Formula	Space group	System	Theory	Result	experiment
MgCoO2	Fd-3m	transition: Curie	r2SCAN+U fit to orders	Weiss temperature θ from a fit to spin-configuration energies 16 K	-
NaFe2O3	P-3m1	-	r2SCAN+rVV10	V/N 10.2 Å^3/atom	volume = 10.42 Å³/atom (diffraction)